DFT results

1. Nb<sub>2</sub>Pd<sub>8</sub>In in C2/m: r²SCAN reflectivity (450 nm) 55 %, reflectivity (550 nm) 56 %, reflectivity (633 nm) 57 %, reflectivity (650 nm) 57 %
2. CaMg5Cu2 in Immm: r²SCAN E<sub>f</sub> -0.05 eV/atom
3. YF<sub>3</sub> in P6<sub>3</sub>/mmc: r²SCAN E<sub>f</sub> -4.42 eV/atom; vs expt.: YF3 (Pnma): formation enthalpy = -1720 kJ/mol (298 K, thermochemical tables)
4. ScMnPdPt in Pmmm: r²SCAN E<sub>f</sub> -0.90 eV/atom
5. Y<sub>3</sub>RhIr<sub>2</sub>Al<sub>2</sub>Sn in Amm2: r²SCAN mass density 8.66 g/cc
6. Pd<sub>3</sub>GaO<sub>6</sub> in Cmmm: r²SCAN nearest-neighbour Pd–O distance 1.95 Å, nearest-neighbour Ga–O distance 2.02 Å
7. Zr<sub>2</sub>NiPdCu<sub>2</sub>Al<sub>2</sub> in P-4m2: r²SCAN imaginary dielectric function ε<sub>2</sub> (interband only) at 3 eV 12, imaginary dielectric function ε<sub>2</sub> (interband only) at 5 eV 12
8. La<sub>3</sub>ScO<sub>6</sub> in R-3: r²SCAN C11 212 GPa, C12 92.8 GPa, C13 104 GPa, C33 153 GPa, C44 41.5 GPa, C14 -2.7 GPa
9. Co2NiGa8 in Cmmm: r²SCAN cobalt electric field gradient (V<sub>zz</sub>) 0.65 ×10²¹ V/m², EFG asymmetry parameter η at the Co site 0.29, absolute value of eQV_zz/h at the cobalt nucleus 6.57 MHz, highest zero-field quadrupole resonance frequency of the Co nuclei 1.40 MHz, nickel electric field gradient (V<sub>zz</sub>) 3.45 ×10²¹ V/m², EFG asymmetry parameter η at the Ni site 0.85
10. hexagonal Laves phase MgCo<sub>2</sub>: r²SCAN resistivity–mean free path product along the worst axis 8.97 ×10⁻¹⁶ Ω m², transport spin polarisation 52 %
11. Ca2AgIn7 in P-4m2: r²SCAN Drude plasma energy ħΩ_p 4.24 eV, rms band velocity at the Fermi level 9.18 ×10⁵ m/s, interconnect figure of merit ρλ 26.0 ×10⁻¹⁶ Ω m², lowest free-carrier plasma energy 2.16 eV, largest principal value of ω<sub>p</sub> 4.96 eV, ρ<sub>0λ</sub> along the best axis 19.2 ×10⁻¹⁶ Ω m²
12. ScHf<sub>3</sub>Zr<sub>2</sub>N<sub>6</sub> in C2/m: r²SCAN absolute value of eQV_zz/h at the zirconium nucleus 3.14 MHz, highest zero-field quadrupole resonance frequency of the Zr nuclei 0.919 MHz
13. Ac<sub>2</sub>VN<sub>3</sub> in C2/c: r²SCAN Ac 6d partial density of states at the Fermi level per eV per Ac atom 0.49, Ac 5f partial density of states at the Fermi level per eV per Ac atom 0.10, V 3d partial density of states at the Fermi level per eV per V atom 1.02, N 2p partial density of states at the Fermi level per eV per N atom 0.11
14. RbSb(SO<sub>4</sub>)<sub>2</sub> in R32: HSE06 theoretical E<sub>g</sub>^dir 5.23 eV, bandgap calculated with spin–orbit coupling (SOC) 4.90 eV, theoretical E<sub>g</sub>^dir (with SOC) 4.94 eV
15. NiPd<sub>2</sub>Sb<sub>2</sub> in Ibam: r²SCAN imaginary dielectric function ε<sub>2</sub> (interband only) at 3 eV 13, imaginary dielectric function ε<sub>2</sub> (interband only) at 5 eV 7.2
16. Pd<sub>3</sub>CrO<sub>6</sub> in Cmmm: r²SCAN Drude plasma energy ħΩ_p 0.37 eV, rms band velocity at the Fermi level 1.09 ×10⁵ m/s, interconnect figure of merit ρλ 437 ×10⁻¹⁶ Ω m², lowest free-carrier plasma energy 0.29 eV, largest principal value of ω<sub>p</sub> 0.46 eV, ρ<sub>0λ</sub> along the best axis 274 ×10⁻¹⁶ Ω m²